DFT results

According to HISS+SOC, cubic NbMo15 (Pm-3m, #221) has a volume of 15.5 Å³ per atom.

According to SevenNet-0 (machine-learned potential), monoclinic IrPt4Ni3Si4 (Pm, #6) has a shear modulus (Hill average) of 14.14 GPa, a Young's modulus (Hill average) of 41.48 GPa, a Poisson's ratio (Hill average) of 0.466, a longitudinal speed of sound in a polycrystal of 4.115 km/s, a transverse speed of sound in a polycrystal of 1.036 km/s and an elastic Debye temperature of 148.9 K.

According to PBEsol, tetragonal ordered ZrNbTa2Si0.5Ge1.5 (I4mm, #107) (+1.6% uniaxial strain along [001]) has a density of states within about 0.4 eV of the Fermi level of 0.450 states/eV per atom, an energy relative to the unstrained cell of 4.387 meV/atom and a uniaxial stress, positive in tension of 5.069 GPa.

According to rigid-ion Morse (force field), trigonal Mg2SiO4 (P-3m1, #164) (-2.25% uniaxial strain along [1-100]) has a volume of 10.7 Å³ per atom. In experiments on unstrained Mg2SiO4 (Pnma), the volume is 10.37 Å³/atom (295 K, diffraction).